Calculated properties

Ga$_{4}$Al$_{3}$P$_{3}$Sb$_{4}$ [R3m] by MACE-MPA-0 (machine-learned potential) -> VRH shear modulus G 28.64 GPa, modulus of elasticity (Hill average) 73.95 GPa, elastic constant C$_{11}$ 100.5 GPa, elastic constant C$_{12}$ 40.01 GPa, elastic constant C$_{13}$ 33.03 GPa, elastic constant C$_{33}$ 117.6 GPa
lead hexafluorozirconate (PbZrF$_{6}$), (110)-oriented film, about 9 Å thick, with chlorine in place of the outermost fluorine by HSE06 -> EA 3.1 eV
dysprosium aluminate perovskite(001) slab, t$_{film}$ = 10.3 Å by PBEsol (remark: doubtful) -> EA 4.7 eV
Cu2ZnSnS4 [I-42m], C substituting for Zn, 1 in 4 by HSE06 -> calculated energy of the lowest unoccupied state relative to the highest occupied state 0.000 eV
Ca$_{4}$Al$_{2}$N(110) slab [I4$_{1}$/amd], t$_{film}$ = 8.5 Å by LDA (remark: doubtful: it includes the strain energy of another functional's geometry) -> surface energy γ 1.0 J/m2
Mg$_{2}$Ga(10$\bar{1}$0) slab [P$\bar{6}$2m], t$_{film}$ = 4.7 Å by PBEsol+D3(BJ) -> density of states N(E) averaged over approximately E$_{F}$ ± 0.2 eV 0.542 states/eV per atom
W$_{5}$Mo$_{7}$ [C2/m] by HSE06 -> calculated VBM–CBM gap 0.0 eV
AuCu(101) slab [I4$_{1}$/amd], t$_{film}$ = 10.3 Å by HSE06 -> WF 4.5 eV
ordered Mg$_{0.25}$Cd$_{0.25}$Zn$_{0.5}$Se [Pmm2], substitutional In impurity at the Mg site ($\mathrm{In_{Mg}}$), 1-in-4 replacement by r²SCAN -> calculated largest eigenvalue gap in the neighborhood of the Fermi level 1.437 eV, calculated energy of the lowest unoccupied state relative to the highest occupied state 0.000 eV
In2AlTeSe2 [Cm] by MACE-MPA-0+D3(BJ) (machine-learned potential) -> VRH shear modulus G 13.69 GPa, modulus of elasticity (Hill average) 34.89 GPa, highest phonon frequency at q = 0 for the cell used in the calculation 329.0 cm^-1, isotropic Poisson ratio (VRH) 0.275
NbW2 [Cmmm], (100) surface, 4.8 Å film by r²SCAN+rVV10 (remark: doubtful: it includes the strain energy of another functional's geometry) -> surface energy γ 4.1 J/m2
BaAuSb [P6$_{3}$/mmc] by r²SCAN -> lattice constant a 4.800 Å, c-axis lattice parameter 9.418 Å; vs expt.: a = 4.746, c = 9.307 Å (293 K, diffraction)